cesium lithium bismuth bromide CsLi2BiBr6 (R-3), Ge-on-Bi substitution (Ge_Bi), site fraction 1/4 by r²SCAN+rVV10 → calculated widest gap near the Fermi level 2.500 eV, calculated gap between filled and empty levels 0.358 eV
tin gallium oxide SnGa2O4 (Ama2), neutral Sn monovacancy (V_Sn), 42 atoms per supercell by DFT (PBEsol) (remark: doubtful) → calculated widest gap near the Fermi level 1.626 eV
NbOBr3 (P-421m), Se-on-Br substitution (Se_Br) (1-fold site), site fraction 1/24 by HSE06+D3 → calculated widest gap near the Fermi level 1.517 eV, calculated gap between filled and empty levels 1.517 eV, net spin moment of the cell 1 μB, largest spin moment on one atom 0.582 μB
hafnium titanium oxide Hf3TiO8 (Pm) by HISS → calculated widest gap near the Fermi level 4.720 eV, calculated gap between filled and empty levels 4.720 eV
magnesium zinc tin oxide MgZn3Sn2O8 (C2/m), S-on-O substitution (S_O) (next to 1 Mg, 2 Sn and 1 Zn), site fraction 1/16 by r2SCAN meta-GGA → calculated widest gap near the Fermi level 1.777 eV, calculated gap between filled and empty levels 1.777 eV
HgCdSeTe (P3m1), neutral Hg-on-Te antisite (Hg_Te) (next to 3 Cd and 1 Hg), 32 atoms per supercell by HSE06 hybrid DFT → calculated widest gap near the Fermi level 0.402 eV, calculated gap between filled and empty levels 0.402 eV
thortveitite-type Sc2Ge2O7 by AM05 → calculated widest gap near the Fermi level 4.465 eV, calculated gap between filled and empty levels 4.465 eV
chalcopyrite GaAgTe2 by DFT (PBEsol) → calculated widest gap near the Fermi level 0.271 eV, calculated gap between filled and empty levels 0.271 eV [experiment: band gap 1.32 eV (chalcopyrite, 300 K)]
geikielite (TiMgO3) (R-3), Rh-on-Ti substitution (Rh_Ti), site fraction 1/8 by MS1 → calculated widest gap near the Fermi level 2.170 eV, calculated gap between filled and empty levels 0.616 eV [experiment: undoped TiMgO3 (geikielite, R-3): band gap 3.7 eV]
TiK2Br4I2 (C2/m) by SG4 → calculated widest gap near the Fermi level 1.284 eV, calculated gap between filled and empty levels 1.284 eV
cesium gold copper selenide Cs2AuCuSe2 (C2/m), neutral O interstitial defect (O_i), 36 atoms per supercell by HSE06 hybrid DFT → calculated widest gap near the Fermi level 2.332 eV, calculated gap between filled and empty levels 2.332 eV
yttrium scandium nitride YScN2 (P2/m), neutral Y-on-Sc antisite (Y_Sc) (site 2 of 2), 24 atoms per supercell by RS-DDH → calculated widest gap near the Fermi level 0.719 eV, calculated gap between filled and empty levels 0.719 eV
scandium gallium nitride Sc4GaN5 (I4/mmm), In-on-Sc substitution (In_Sc) (site 2 of 2), site fraction 1/20 by DFT (PBEsol) → calculated widest gap near the Fermi level 0.257 eV, calculated gap between filled and empty levels 0.257 eV
sodium scandium chromium selenide Na2ScCrSe4 (P2/m), neutral Na monovacancy (V_Na) (site 2 of 2), 32 atoms per supercell by HSE06 hybrid DFT (remark: doubtful: the moment doesn't fit the electron count, so bands are partly filled on this k-mesh) → calculated widest gap near the Fermi level 1.229 eV, calculated gap between filled and empty levels 0.000 eV, net spin moment of the cell 12 μB, largest spin moment on one atom 3.175 μB
TaLaN2O (P21/m), Ge-on-N substitution (Ge_N) (4-fold site), site fraction 1/12 by HISS → calculated widest gap near the Fermi level 1.364 eV, calculated gap between filled and empty levels 1.364 eV, net spin moment of the cell 1 μB, largest spin moment on one atom 0.301 μB [experiment: undoped TaLaN2O (phase not stated): optical gap 2.0 eV (powder, diffuse reflectance onset)]
α-B (R-3m), Sn substituting for B (6-fold site), 1 in 48 by DFT (PBEsol) → calculated widest gap near the Fermi level 0.862 eV, calculated gap between filled and empty levels 0.000 eV [experiment: undoped B (phase not stated): band gap 1.53 eV (298 K)]
Sc2MgGeO6 (R3), Y-on-Sc substitution (Y_Sc) (site 1 of 2), site fraction 1/14 by GW (G₀W₀@r²SCAN) → calculated widest gap near the Fermi level 6.870 eV, calculated gap between filled and empty levels 6.870 eV
Ge-III, Te substitutional (Te_Ge) (site 2 of 2), doped with 2.08% tellurium by HSE06 hybrid DFT → calculated widest gap near the Fermi level 0.395 eV
Cd3Mg3S2Se4 (P3m1), Hg-on-Cd substitution (Hg_Cd) (next to 3 S and 1 Se), site fraction 1/12 by DD-r²SCANH → calculated widest gap near the Fermi level 2.527 eV, calculated gap between filled and empty levels 2.527 eV
In5AlP4As2 (Pm), neutral P-on-As antisite (next to 2 Al and 2 In), 24-atom cell by DSH → calculated widest gap near the Fermi level 1.443 eV, calculated gap between filled and empty levels 1.443 eV
potassium uranium fluoride K2UF6 (P-62m) by HSE06 hybrid DFT (remark: doubtful) → calculated widest gap near the Fermi level 3.535 eV
indium gallium phosphide In3GaP4 (Pm) by HSE06 hybrid DFT → calculated widest gap near the Fermi level 1.448 eV, calculated gap between filled and empty levels 1.448 eV [experiment: In0.75Ga0.25P (P63mc): band gap 1.6 eV (nanostructure, 10 K, photoluminescence assigned to band-to-band emission)]
Li-Ba-Bi compound LiBaBi (P63/mmc), Sb-on-Bi substitution (Sb_Bi), site fraction 1/8 by HSE06 hybrid DFT → calculated widest gap near the Fermi level 1.145 eV, calculated gap between filled and empty levels 1.145 eV
Al2Ga4AsSb5 (P1), B-on-Ga substitution (B_Ga) (site 2 of 4), site fraction 1/12 by HSE06 hybrid DFT → calculated widest gap near the Fermi level 0.443 eV, calculated gap between filled and empty levels 0.443 eV